{"formula": "HfTaCSb", "sg": "No. 187", "xc": "DFT (r2SCAN)", "atomic volume [Å^3/atom]": 16.5}
{"formula": "cadmium diphosphide (CdP2)", "sg": "No. 164", "xc": "DFT (LDA)", "remark": "doubtful: it relaxed to a cell whose proportions differ from the given one's by over 8%", "atomic volume [Å^3/atom]": 19.6, "measured": "CdP2 (Pna21): volume 23.07 Å³/atom (diffraction)"}